Computed values

| Crystal | Space group | Method | Remark | Result | experimental value |
|---|---|---|---|---|---|
| C<sub>13</sub>H<sub>15</sub>ClMoO<sub>3</sub> | P-1 | DFT-HSE06 | - | calculated least direct gap 3.26 eV; calculated band gap with spin-orbit coupling 3.26 eV | - |
| CsVMoF<sub>6</sub> | Imma | DFT-HSE06 | - | calculated least direct gap 2.33 eV | - |
| CsCdTiCl6 | C2 | DFT-HSE06 | - | calculated least direct gap 2.86 eV | - |
| RbBe<sub>4</sub>P<sub>3</sub> | P4/mmm | DFT-HSE06 | - | calculated least direct gap 1.61 eV; calculated band gap with spin-orbit coupling 1.35 eV | - |
| Tl<sub>2</sub>PuTa<sub>3</sub>O<sub>12</sub> | R-3m | r2SCAN+U | - | calculated least direct gap 1.52 eV; calculated band gap with spin-orbit coupling 1.40 eV | - |
| KAgSbBr5 | C2/c | r2SCAN+rVV10 | - | calculated least direct gap 2.20 eV; calculated band gap with spin-orbit coupling 2.07 eV | - |
| LaPuCd2Sb2O2 | P4mm | DFT-HSE06 | - | calculated least direct gap 1.33 eV | - |
| Ga<sub>2</sub>Te<sub>2</sub>Se | Cc | DFT-HSE06 | - | calculated least direct gap 1.12 eV; calculated band gap with spin-orbit coupling 1.02 eV; calculated least direct gap with spin-orbit coupling 1.02 eV | Ga2Te2Se (defect zincblende, vacancies without long-range order, F-43m): band gap = 1.27 eV (optical transmission and reflectance) |
| InHfTaO<sub>6</sub> | P-31c | DFT-HSE06 | - | calculated least direct gap 4.80 eV; calculated band gap with spin-orbit coupling 4.63 eV; calculated least direct gap with spin-orbit coupling 4.80 eV | - |
| Na<sub>2</sub>LiGdBr<sub>6</sub> | R3 | DFT-HSE06 | - | calculated least direct gap 5.48 eV | - |
| Cs<sub>3</sub>AlF<sub>6</sub> | R-3 | DFT-HSE06 | - | calculated least direct gap 8.62 eV; calculated band gap with spin-orbit coupling 8.56 eV | - |
| Li<sub>3</sub>NdSe<sub>3</sub> | R-3 | DFT-HSE06 | 4f levels left out | calculated least direct gap 3.55 eV | - |